Ca2BiTaO6 (P21/c) was studied in PBEsol, where its volume per atom equals 14 Å³ per atom.

Within PBE, WVSeTe₃ (P3m1) is found to have a N(E) within ~0.2 eV of E_F of 0.291 states/eV per atom, a spin polarisation of the electronic states near the Fermi level of -44.14 % and a maximum local spin moment of 0.827 μ_B.

Within PBEsol, BaSrTi₂O₆ (Fm3̄m) (-3% [111] uniaxial strain) is found to have a hole effective mass (harmonic mean over directions) of 1.135 m_0, a strain-induced change in total energy of 10.95 meV atom⁻¹ and a uniaxial normal stress (compression negative) of -9.362 GPa.

Within MACE-MPA-0 (machine-learned potential), SnSiO₄ (Pmn2₁) is found to have a volume per atom of 10 Å³ per atom.

Within PBEsol, CaMg₁₄Zr (P6̄m2) is found to have a theoretical density of 2.098 g/cm³, a mean NN distance of 3.126 Å, a lattice parameter a of 6.491 Å, a c lattice constant of 10.23 Å and a mean distance between the zirconium site and the 12 closest atoms of 3.170 Å.

Within PBEsol, Cs2AlGaS4 (C2) (+1.2% biaxial strain in the (001) plane) is found to have a volume per atom of 31 Å³ per atom.

SrRuO₃ (Imma) was studied in MACE-MPA-0 (machine-learned potential), where its volume per atom equals 13 Å³ per atom. When SrRuO3 (Pnma) is measured, the volume is 12.08 Å³/atom (diffraction).

MgHgSeTe (R3m) (-4.5% uniaxial strain along [1-100]) was studied in PBEsol (remark: without LO-TO splitting), where its maximum zone-center phonon frequency (no LO-TO splitting) equals 257 cm⁻¹.

ScAl₇N₈ (Pm) was studied in PET-OMAD-S+D3(BJ) (machine-learned potential), where its volume per atom equals 11 Å³ per atom.

Within SevenNet-0 (machine-learned potential), Ni2MnIn (P42/mmc) is found to have a speed of sound (shear waves, polycrystal) of 1.761 km s⁻¹ and an elastic Debye temperature θ_D of 246.1 K.

Within LDA, TaSbO₅ (I4mm) is found to have a theoretical min. direct gap of 1.721 eV.

1T-PtSe₂ (-3% [11̄00] uniaxial strain) was studied in PBE+D3(BJ), where its mean transverse strain ε_trans equals 1.274 %.